DFT results

Task: estimate the DFT (PBEsol) result for CrFe3Ir4 intermetallic in I4/mmm (remark: doubtful).
Answer: lattice parameter a 3.736 Å, length of lattice vector c 14.41 Å, ρ_calc 16.32 g/cm³, mean NN distance 2.583 Å and closest atom–atom distance 2.578 Å

Task: estimate the DFT (r2SCAN) result for YGeS in I4/mmm.
Answer: lattice parameter a 3.768 Å, length of lattice vector c 17.71 Å, ρ_calc 5.114 g/cm³, mean NN distance 2.726 Å and closest atom–atom distance 2.664 Å

Task: estimate the DFT (r2SCAN) result for Te_Se in rock-salt MgSe in Fm-3m (1 in 27).
Answer: lattice parameter a 5.492 Å, average nearest-neighbor distance at the 6-coordinate dopant site 2.850 Å and ΔV/V (per-atom volumes) 1.077 %

Task: estimate the DFT (PBEsol) result for Zr9Si15GeC23 in P31m.
Answer: lattice parameter a 5.650 Å and length of lattice vector c 22.05 Å

Task: estimate the DFT (r2SCAN) result for Cr substituting for Ge in A15 V3Ge in Pm-3n (1 in 8).
Answer: lattice parameter a 4.726 Å, average nearest-neighbor distance at the 12-coordinate dopant site 2.613 Å and ΔV/V (per-atom volumes) -0.604 %

Q: What does DFT (r2SCAN) give for vanadium replacing Mo in TiWMo2Co12 intermetallic in P-6m2 (1 in 6)?
A: The lattice parameter a is 5.038 Å, the length of lattice vector c is 8.084 Å, the average nearest-neighbor distance at the 12-coordinate dopant site is 2.502 Å and the ΔV/V (per-atom volumes) is -0.464 %.

Q: What does DFT (r2SCAN) give for Se substituting for Te in SrAg2Te2 in I4/mmm (1 in 18)?
A: The lattice parameter a is 4.267 Å, the length of lattice vector c is 15.18 Å, the average nearest-neighbor distance at the 4-coordinate dopant site is 2.845 Å and the ΔV/V (per-atom volumes) is -0.818 %.

Task: estimate the hybrid DFT (HSE06) result for ZrCs2I3Cl3 in Fmm2.
Answer: lattice parameter a 11.21 Å, b 11.52 Å and length of lattice vector c 11.67 Å

Task: estimate the DFT (r2SCAN) result for Hg_Cd (next to 4 Se) in Cd2Mg2Se3Te in Cm (1 in 8).
Answer: lattice parameter a 14.47 Å, b 4.368 Å, length of lattice vector c 7.513 Å, average nearest-neighbor distance at the 4-coordinate dopant site 2.703 Å and ΔV/V (per-atom volumes) 0.160 %

Task: estimate the DFT (r2SCAN) result for Tl_Ga in magnesium gallium tin arsenide (MgGa2SnAs4) in I-42m (1 in 8).
Answer: lattice parameter a 5.892 Å, length of lattice vector c 11.79 Å, average nearest-neighbor distance at the 4-coordinate dopant site 2.677 Å and ΔV/V (per-atom volumes) 1.811 %

Task: estimate the DFT (r2SCAN) result for Zr_Nb in tantalum niobium molybdenum carbide (Ta5Nb2MoC8) in C2/m (1 in 4).
Answer: lattice parameter a 10.95 Å, b 6.319 Å, length of lattice vector c 6.321 Å, average nearest-neighbor distance at the 6-coordinate dopant site 2.281 Å and ΔV/V (per-atom volumes) 0.838 %

Q: What does HSE06+D3 give for Zr2Se3Te in Cc?
A: The lattice parameter a is 14.09 Å, the b is 7.652 Å, the length of lattice vector c is 6.632 Å, the ρ_calc is 5.343 g/cm³, the mean NN distance is 2.707 Å and the cell angle beta (conventional cell) is 108.0 deg.

Q: What does DFT (r2SCAN) give for Mg_Ga (next to 4 As) in AlGaAsSb in R3m (1 in 8)?
A: The lattice parameter a is 4.182 Å, the length of lattice vector c is 41.34 Å, the average nearest-neighbor distance at the 4-coordinate dopant site is 2.587 Å and the ΔV/V (per-atom volumes) is 0.549 %.

Q: What does r²SCAN+D3(BJ) give for P_N (site 1 of 3) in N5S5Cl in C2/c (1 in 20)?
A: The lattice parameter a is 8.052 Å, the b is 14.23 Å, the length of lattice vector c is 7.147 Å, the average nearest-neighbor distance at the 2-coordinate dopant site is 2.055 Å and the ΔV/V (per-atom volumes) is 1.299 %.

Q: What does rVV10 give for La_Hf (site 1 of 2) in hafnium tin sulfide (Hf3SnS8) in P2/m (1 in 6)?
A: The lattice parameter a is 5.717 Å, the b is 3.784 Å, the length of lattice vector c is 13.09 Å, the average nearest-neighbor distance at the 6-coordinate dopant site is 2.885 Å and the ΔV/V (per-atom volumes) is 1.704 %.

Task: estimate the DFT (r2SCAN) result for Mg_Ni (4-fold site) in copper nickel telluride (CuNi5Te8) in I-4m2 (1 in 10).
Answer: lattice parameter a 7.663 Å, length of lattice vector c 10.93 Å, average nearest-neighbor distance at the 4-coordinate dopant site 2.713 Å and ΔV/V (per-atom volumes) 3.922 %

Task: estimate the DFT (r2SCAN) result for Pd_Pt in a sheet of platinum selenide (PtSe4) (1 in 4).
Answer: lattice parameter a 5.007 Å, b 7.012 Å, thickness between the outermost atoms 3.832 Å, average nearest-neighbor distance at the 6-coordinate dopant site 2.546 Å and relative change in area per atom 0.644 %

Task: estimate the DFT (r2SCAN) result for Al8N7P in Cm.
Answer: lattice parameter a 21.34 Å, b 3.197 Å and length of lattice vector c 5.551 Å

When Bi2O2Te (I4/mmm) is measured, a = 3.98, c = 12.7 Å (tetragonal layered).
Q: What does DFT (r2SCAN) give for Bi2O2Te in I4/mmm?
A: The lattice parameter a is 3.989 Å and the length of lattice vector c is 12.79 Å.

Q: What does DFT (r2SCAN) give for As substituting for V in MgVO3 in Cmcm (1 in 6)?
A: The lattice parameter a is 5.258 Å, the b is 10.08 Å, the length of lattice vector c is 5.292 Å, the ⟨dNN⟩ at the dopant site is 1.671 Å and the ΔV/V (per-atom volumes) is 1.123 %.

Task: estimate the DFT (r2SCAN) result for Cd_Li (8-fold site) in Li9NS3 in Pm-3m (1 in 36).
Answer: lattice parameter a 5.545 Å, ⟨dNN⟩ at the dopant site 2.264 Å and ΔV/V (per-atom volumes) 3.377 %

Task: estimate the DFT (PBEsol) result for Co2Pd2Ni5 in C2/m.
Answer: lattice parameter a 10.79 Å, b 3.550 Å, length of lattice vector c 5.658 Å, ρ_calc 10.08 g/cm³, mean NN distance 2.454 Å and cell angle beta (conventional cell) 108.3 deg

Q: What does DFT (r2SCAN) give for Ga_Be (site 1 of 2) in SnBe2SiP4 in I-4 (1 in 10)?
A: The lattice parameter a is 5.281 Å, the length of lattice vector c is 10.61 Å, the average nearest-neighbor distance at the 4-coordinate dopant site is 2.334 Å and the ΔV/V (per-atom volumes) is 1.356 %.

Q: What does DFT (r2SCAN) give for Sc2SSe2 in Immm?
A: The lattice parameter a is 3.733 Å, the b is 5.397 Å and the length of lattice vector c is 11.51 Å.

Task: estimate the DFT (r2SCAN) result for Cl_Te (site 6 of 8) in cadmium zinc telluride (Cd3Zn5Te8) in Cm (1 in 24).
Answer: lattice parameter a 7.666 Å, b 4.425 Å, length of lattice vector c 29.26 Å, average nearest-neighbor distance at the 4-coordinate dopant site 2.735 Å and ΔV/V (per-atom volumes) -0.288 %

Q: What does DFT (r2SCAN) give for tetragonal RuSrO3 in I4/mcm?
A: The lattice parameter a is 5.515 Å and the length of lattice vector c is 7.979 Å.

Task: estimate the DFT (r2SCAN) result for W substituting for Pt in PtN2 in Pa-3 (1 in 8).
Answer: lattice parameter a 4.855 Å, average nearest-neighbor distance at the 6-coordinate dopant site 2.104 Å and ΔV/V (per-atom volumes) 1.652 %

Q: What does DFT (PBEsol) give for Al substituting for In in In3Se4 in P-43m (4.17% Al)?
A: The lattice parameter a is 5.937 Å, the average nearest-neighbor distance at the 4-coordinate dopant site is 2.417 Å and the ΔV/V (per-atom volumes) is -0.750 %.

Q: What does DFT (r2SCAN) give for Hf_Ti (7-fold site) in titanium telluride (Ti5Te4) in I4/m (1 in 15)?
A: The lattice parameter a is 10.22 Å, the length of lattice vector c is 3.776 Å, the average nearest-neighbor distance at the 7-coordinate dopant site is 2.894 Å and the ΔV/V (per-atom volumes) is 0.979 %.

Q: What does DFT (PBEsol) give for Cl_O (site 1 of 2) in manganese iron molybdenum oxide (Mn2FeMoO6) in R3 (1 in 24) (remark: doubtful)?
A: The lattice parameter a is 5.051 Å, the length of lattice vector c is 14.27 Å, the average nearest-neighbor distance at the 4-coordinate dopant site is 2.363 Å and the ΔV/V (per-atom volumes) is 4.235 %.

Task: estimate the DFT (r2SCAN) result for Mn_Cd (site 3 of 5) in Hg2Cd5S6Se in Imm2 (1 in 10).
Answer: lattice parameter a 4.180 Å, b 4.182 Å, length of lattice vector c 41.27 Å, average nearest-neighbor distance at the 4-coordinate dopant site 2.430 Å and ΔV/V (per-atom volumes) -1.056 %

Q: What does DFT (r2SCAN) give for Al_B in T2-phase Ta5B2Ge (12.5% Al)?
A: The lattice parameter a is 6.307 Å, the length of lattice vector c is 11.66 Å, the ⟨dNN⟩ at the dopant site is 2.223 Å and the ΔV/V (per-atom volumes) is 2.326 %.